DFT results

Ge7 Si1 (space group Pmm2, No. 25)
functional: GFN1-xTB (tight binding)
volume: 24.0 Å³/atom

C3 Hf1 Nb1 W1 (space group P3m1, No. 156)
functional: HSE
density of states within about 0.2 eV of the Fermi level: 0.327 states/eV per atom
shear modulus (Hill average): 71.46 GPa
Young's modulus (Hill average): 193.5 GPa
elastic constant C11: 315.4 GPa
elastic constant C12: 180.9 GPa
elastic constant C13: 164.5 GPa

A15 V₃Sn (space group Pm3̄n, No. 223), uniaxial ε_[110] = -1.5%, ε⊥ = 0
functional: PET-MAD-S 1.6 (machine-learned potential)
energy relative to the unstrained cell: 2.520 meV/atom
uniaxial stress, positive in tension: -3.632 GPa

In2 Rb1 Se4 Tl1 (space group P6̄m2, No. 187), ε_biax = -1% in the (101̄0) plane
functional: GGA-PBEsol
remark: doubtful
mean electronic relative permittivity: 9.619
long-wavelength refractive index (mean over directions): 3.101

Al2 Ba1 Ni2 (space group C2/m, No. 12)
functional: OFR2
density of states within about 0.2 eV of the Fermi level: 0.645 states/eV per atom

Zn1 Zr2 (space group P6₃/mmc, No. 194)
functional: r²SCAN
formation energy: -0.15 eV/atom

Ga2AlP2As (space group I-4m2)
functional: GGA-PBEsol
lowest optical phonon at the zone centre (negative if imaginary): 80.88 cm⁻¹
mean electronic relative permittivity: 10.59
long-wavelength refractive index (mean over directions): 3.254

Al3 As4 In3 Sb2 (space group P3m1, No. 156), ε_biax = -1% in the (112̄0) plane
functional: GGA-PBEsol
energy relative to the unstrained cell: 1.951 meV/atom
mean in-plane stress, positive in tension: -1.142 GPa

spinel Mg₂GeO₄, uniaxial ε_[001] = +3%, ε⊥ = 0
functional: G0W0+BSE
refractive index at 589 nm with excitons: 1.772
expt.: unstrained Mg2GeO4 (Fd-3m): refractive index = 1.769 (powder, at 589 nm, grain immersion in white light)

La1 Pt2 Y1 (space group Amm2, No. 38), ε_biax = +1.6% in the (001) plane
functional: r2SCAN+SOC
density of states within about 0.2 eV of the Fermi level: 0.642 states/eV per atom
mean Fermi velocity: 4.590 10⁵ m/s
energy relative to the unstrained cell: 4.513 meV/atom
mean in-plane stress, positive in tension: 1.885 GPa

Sn3 V1 (space group I4/mmm, No. 139)
functional: GGA-PBEsol
formation energy: 0.29 eV/atom

TiSn3C4 (space group P3m1)
functional: PET-MAD-S 1.6 (machine-learned potential)
remark: without LO-TO splitting
highest zone-center phonon frequency: 710 cm-1

Al4 Ga3 P7 (space group R3m, No. 160)
functional: r²SCAN
formation energy: -0.65 eV/atom

L12 PtPd₃ (space group Pm3̄m, No. 221)
functional: HSE
density of states within about 0.2 eV of the Fermi level: 1.300 states/eV per atom
mean Fermi velocity: 3.269 10⁵ m/s

perovskite KTaO₃, initialized in Pm-3m symmetry
functional: GGA-PBEsol
lattice constant a: 3.990 Å
density: 7.006 g/cm³
mean distance to the nearest neighbour: 2.160 Å
shortest distance from Ta to another atom: 1.995 Å
expt.: a = 3.988 Å (298 K, diffraction), density = 7.012 g/cm³ (cubic perovskite)

Fe3 V5 (space group Cmmm, No. 65)
functional: r²SCAN
remark: doubtful
net magnetic moment: 0.24 μB/atom

Ag2 Ga1 Sc1 Se4 (space group I4̄, No. 82)
functional: PET-MAD-S 1.6 (machine-learned potential)
remark: without LO-TO splitting
highest zone-center phonon frequency: 268 cm-1

Al1 As2 Ga1 (space group P3m1, No. 156), ε_biax = +0.5% in the (0001) plane
functional: PBEsol on HSE06 bands+SOC
electron mobility at 300 K (mean over directions): 3718 cm²/(V s)
electron mobility at 300 K (in the strained plane, on average): 4295 cm²/(V s)
electron mobility at 300 K (normal to the strained plane): 2565 cm²/(V s)
hole mobility at 300 K (mean over directions): 349.6 cm²/(V s)
hole mobility at 300 K (in the strained plane, on average): 434.8 cm²/(V s)

B3 N2 P1 (space group I4̄m2, No. 119), uniaxial ε_[110] = -2.4%, ε⊥ = 0
functional: GAM
energy relative to the unstrained cell: 7.851 meV/atom
uniaxial stress, positive in tension: -13.08 GPa

orthorhombic VIr
functional: PET-MAD-S 1.6 (machine-learned potential)
volume: 13.6 Å³/atom
expt.: volume = 13.67 Å³/atom (diffraction)

Cu5 Si1 (space group Cmmm, No. 65)
functional: HSE
computed band gap: 0.00 eV

Cr2Mn3Al (space group P4/mmm), +3% biaxial strain in the (001) plane, other dimensions held
functional: MACE-MPA-0 (machine-learned potential)
remark: without LO-TO splitting
highest zone-center phonon frequency: 248 cm-1

B2 La2 O4 S1 Se1 (space group Cm, No. 8)
functional: r²SCAN
static dielectric constant: 9.4

Ag1 Cu5 Ru2 (space group P4/mmm, No. 123)
functional: PET-OMat-S (machine-learned potential)
lowest optical phonon at the zone centre (negative if imaginary): -58.17 cm⁻¹